Calculated properties

DFT (r2SCAN) run on Hf3 V1 in Cmcm finished: atomic volume = 20.0 A^3/atom
mBEEF run on As1 Ga1 In4 P4 in I4̄m2 finished: atomic volume = 25.2 A^3/atom
AM05 run on Ru1 Ti3 in Fm3̄m, under an applied pressure of 2.5 GPa finished: atomic volume = 14.7 A^3/atom
DFT (LDA) run on W2Si3C5 in Imm2, +3% uniaxial strain along [010] (remark: doubtful: the cells may differ in a second way, such as a distortion that only some of them made, so their differences needn't come from the stated change) finished: near-Fermi-level density of states (DOS, window half-width ≈ 0.2 eV) = 0.571 states/eV per atom, ΔE vs. the undeformed cell = 10.26 meV/atom, longitudinal stress in uniaxial tension (+) or compression (−) = -0.587 GPa
DFT-PBEsol run on At2 Cl2 Cs2 Sn1 in I4/mmm, under an applied pressure of 0.5 GPa finished: effective mass of electrons = 0.24 m_0
DFT-PBEsol run on Ag3 Ba2 Ga4 Pd1 in P4̄m2 finished: calculated VBM–CBM gap = 0.00 eV
MS-PBEl run on Co1 Ni3 in I4/mmm finished: magnetization M = 0.96 Bohr magnetons per atom [lab value: Co1 Ni3 (alloy, Fm-3m): saturation moment per atom = 0.9625 μB (magnetic induction)]
DFT-PBEsol run on Br3 Hg1 K1 in Pm3̄m finished: near-Fermi-level density of states (DOS, window half-width ≈ 0.2 eV) = 0.172 states/eV per atom
N12 run on Ag2 Hg1 Se3 Sn1 Te1 in Cm finished: heat of formation = -0.18 eV atom⁻¹
DFT-PBEsol run on Ca2 Mo1 O4 in I4/mmm finished: heat of formation = -2.58 eV atom⁻¹
BEEF-vdW run on Cd1 Na2 O4 Pb1 in P2/m (remark: doubtful) finished: harmonic average of the effective mass of holes over crystal directions = 1.995 m_0
DFT (LDA) run on Mo1 Pt12 in Im3̄ finished: near-Fermi-level density of states (DOS, window half-width ≈ 0.4 eV) = 1.143 states/eV per atom
hybrid DFT (HSE06) run on Cr1 Ru3 in Pmmn finished: bulk elastic modulus = 341 GPa
PBEsol+D3(BJ) run on Ag3 Cd1 in Pm3̄m finished: calculated VBM–CBM gap = 0.00 eV
PBE0@PBE run on cinnabar HgTe finished: calculated VBM–CBM gap = 1.66 eV [lab value: HgTe (F-43m): band gap = 0.0 eV (300 K)]
rigid-ion Morse (force field) run on Mg1 Ni2 O3 in C2/c (remark: not the ground state) finished: polycrystalline shear modulus in the Voigt-Reuss-Hill approximation = 110.7 GPa, polycrystalline Young's modulus (Hill) = 276.7 GPa, highest Γ-point phonon frequency of the simulation cell = 711.4 cm^-1, energy difference ΔE with respect to the Immm ordered configuration = -0.064 meV/atom, Poisson's ratio (Hill) = 0.250, polycrystalline longitudinal sound velocity = 7.674 km/s
MACE-MPA-0 (machine-learned potential) run on Cu2 Ge1 Hg1 S4 in P1 finished: heat of formation = -0.22 eV atom⁻¹
r²SCAN-L run on Ag3 In4 Ni5 in P3m1 finished: near-Fermi-level density of states (DOS, window half-width ≈ 0.4 eV) = 0.627 states/eV per atom
WC run on ZrPt6Ag in P4/mmm, +1.2% biaxial strain in the (001) plane finished: near-Fermi-level density of states (DOS, window half-width ≈ 0.2 eV) = 0.904 states/eV per atom
DFT-PBEsol run on Pb4 S2 Se3 Zn1 in R3̄m (remark: doubtful: the cell is unstable against strain in DFT) finished: polycrystalline shear modulus in the Voigt-Reuss-Hill approximation = 15.63 GPa, polycrystalline Young's modulus (Hill) = 43.16 GPa, c11 = 73.40 GPa, c12 = 58.51 GPa, c13 = 48.22 GPa, c33 = 87.84 GPa
hybrid DFT (HSE06) run on Br6 I1 K1 in P1̄ (remark: doubtful: it includes the strain energy of another functional's geometry) finished: heat of formation = -0.57 eV atom⁻¹
HSE06+D3 run on CS2 in Cmce, at 1.5 GPa finished: calculated VBM–CBM gap = 3.73 eV
BLYP run on Al4 As4 In1 Sb1 in I4̄m2 finished: calculated E_g^dir = 1.091 eV
DFT (r2SCAN) run on Ag1 O2 Rb5 Se1 in P4/mmm (remark: doubtful) finished: harmonic average of the effective mass of holes over crystal directions = 2.146 m_0
MACE-MPA-0 (machine-learned potential) run on C3 Ge4 Si5 in P3m1, -0.8% equibiaxial strain in (0001) finished: ΔE vs. the undeformed cell = 0.852 meV/atom, avg. in-plane stress (+ = tension) = -1.064 GPa
PET-OMat-S (machine-learned potential) run on Ga1 Hf4 In1 in Cmmm finished: atomic volume = 21.2 A^3/atom
PET-OMAD-S (machine-learned potential) run on Sc4BiTeSeS in P2/m finished: bulk elastic modulus = 73 GPa
DFT (r2SCAN) run on Ba1 O3 Tl1 in Pm3̄m finished: Poisson's ratio (Hill) = 0.288, polycrystalline longitudinal sound velocity = 4.748 km/s, S-wave velocity of the polycrystalline material = 2.591 km/s, Debye temperature derived from elastic moduli = 342.7 K
DFT (r2SCAN) run on Co1 In2 Pd3 in Cm, in the CoCu₃In₂ lattice finished: near-Fermi-level density of states (DOS, window half-width ≈ 0.4 eV) = 0.455 states/eV per atom, spin polarisation near the Fermi level = -25.81 %, largest local magnetic moment (spin contribution) = 1.682 μ_B
DFT (r2SCAN) run on Cr5 Cu1 Se8 in F4̄3m, +1.2% equibiaxial strain in (001) finished: magnetization M = 1.07 Bohr magnetons per atom
DFT-PBEsol run on Co4 Fe2 Ni3 Pt1 in P4mm finished: heat of formation = 0.04 eV atom⁻¹
r²SCAN+D3(BJ) run on laitakarite (Bi₄Se₃), under uniaxial strain of +2.4% in the [0001] direction finished: a = 4.246 Å, lattice constant c = 41.77 Å, D_calc = 8.197 g/cm3, average nearest-neighbor distance = 2.944 Å, shortest Bi–neighbor distance in the first coordination shell = 2.881 Å, distance from bismuth to the furthest atom in its first coordination sphere = 3.088 Å [lab value: unstrained Bi4Se3 (R-3m): a = 4.27, c = 39.9 Å (single crystal)]